First-principles data

formula	symmetry	system	functional	remark	result	lab value
Cd3ZnSe4	P-43m, no. 215	v_Se, in the growth regime where the defect forms most readily	r²SCAN+rVV10 with HSE06 band edges	-	formation energy ΔE_f with the Fermi level at the center of the bandgap 1.33 eV	-
antiperovskite Mn3CuN	Pm-3m	Mn migration by the vacancy mechanism, path: the easiest	r²SCAN on a learned potential's paths	-	barrier height for migration 0.97 eV	-
Sr3Cr2O8	C2, no. 5	-	r²SCAN+U	-	total magnetic moment per atom 0.15 μB/atom	Sr3Cr2O8 (monoclinic, orbitally ordered, C2/c): saturation moment per atom 0.1515 μB (single crystal, in a saturating field, 1.5 K, pulsed high-field magnetisation)
Fe2MnGa(101) slab	I4/mmm, no. 139	top layer half a plane of Fe, then Mn and, on the other side, top layer half a plane of Fe, then Ga	r²SCAN	-	avg. surface energy γ_s 2.01 J m⁻²; average isotropic surface stress (positive = tensile) 1.8 N/m	-
HfZrO4	P21	Na on Zr's site	r²SCAN with HSE06 band edges	-	unpaired electron number in the q = 0 state 1; unpaired electron number in the q = -1 state 0.00; unpaired electron number in the q = -2 state 1; unpaired electron number in the q = -3 state 0.00	-
InNb3O9(10-2) slab	P2_1, no. 4	top layer 2 O, then 2 O and O	r²SCAN	-	occupied surface-state energy referenced to the valence band top 0.69 eV; scalar surface stress ½ Tr f (positive if tensile) 0.7 N/m	-
CsErCdTe3	Cmcm, no. 63	Dy_Cd	HSE	further charges may be stable; 4f levels left out	E(+/0) - E_VBM 1.85 eV; E_CBM - E(+/0) 0.34 eV	-
Sc4Ru7Ge6	Im-3m, no. 229	one germanium and one ruthenium atom with their lattice sites swapped, charge: 0	r²SCAN	-	total energy change on exchanging the positions of two nearby atoms 1.10 eV	-
Ag2Ga2TeS3	C2	(20-1) surface, ending in Ag over S, from the bulk band edges	HSE	-	electron affinity 4.05 eV	-
Ca3Ag2Zn(100) slab	P4/mmm, no. 123	top layer half a plane of Ag2Zn, then 3 Ca	r²SCAN	-	scalar surface stress ½ Tr f (positive if tensile) 0.2 N/m	-
Sr2V0.125Sn0.875O4	I4/mmm, no. 139	random solid solution	r²SCAN+U	-	mean abs. μ_spin in V spheres 0.80 μ_B	-
Sc0.5Mg0.5Se	Fm-3m	random alloy	r²SCAN	-	cell volume per atom 20.5 Å³/atom	-
K2NiF4-type Sr2FeO4	-	-	r²SCAN	-	local magnetic moment on Fe 3.14 μ_B	ordered moment 2.65 μB (for Fe, 1.8 K, neutron powder diffraction)
CaAgBi	P6_3mc, no. 186	Li_Ca, in the growth regime where the defect forms most readily	r²SCAN+rVV10 with HSE06 band edges	-	E_f(q = 0, E_F = E_VBM) -0.04 eV; E_f(q = -1, E_F = E_VBM) -0.04 eV	-
Ag2Ga2TeSe3	C2, no. 5	Sr_Ag, in the growth regime where the defect forms most readily	r²SCAN+rVV10 with HSE06 band edges	-	formation energy ΔE_f with the Fermi level at the center of the bandgap 1.39 eV	-
monoclinic HfO2	P2_1/c, no. 14	Si_Hf-N_O pair	r²SCAN	N_O–Si_Hf(+4) has rearranged away from the named sites	binding energy of the complex ((N_O–Si_Hf)^•••• formed from N_O^•••• + Si_Hf^×, > 0 is attractive) 2.42 eV	-
wurtzite BeO	P6_3mc, no. 186	interstitial Sb (Sb_i) diffusion, q = -1	HSE	-	migration energy barrier E_m parallel to the (0 0 1) plane 1.21 eV	-
InGa2Sb3	Cc, no. 9	-	r²SCAN+rVV10 with HSE06 band edges	-	p-type doping limit above the VBM -0.85 eV; n-type Fermi-level limit below the conduction band edge -0.34 eV	-
SbS2	C2/m	(31-2) surface, ending in S over S, S and SbS, from the bulk band edges	r²SCAN+rVV10	-	VBM depth below vacuum 5.23 eV	-
KLiWO4·H2O	Pbca, no. 61	v_W^×, W-rich limit	r²SCAN	-	E_f 12.48 eV	-
Mo3S4	R-3, no. 148	v_Mo^×, Mo-rich limit	r²SCAN	-	E_f (unrelaxed) 3.03 eV; change in net magnetic moment 0.0 μ_B	-
La3Ta0.7Sb0.3O7	Cmcm, no. 63	random solid solution	r²SCAN	-	formation energy -3.50 eV atom⁻¹	-
IrSb2	P2_1/c, no. 14	N_Sb, Wyckoff 4e, x = 0.16, y = 0.64, z = 0.32	r²SCAN with HSE06 band edges	further charges may be stable	unpaired electron number in the q = +2 state 0.00; unpaired electron number in the q = +1 state 1; unpaired electron number in the q = 0 state 0.00; unpaired electron number in the q = -2 state 0.00	-
rocksalt NaH	-	Na vacancy migration, q = -1	CCSD(T) embedded in RPA+	-	1NN hop barrier (d = 3.39 Å) 0.46 eV	-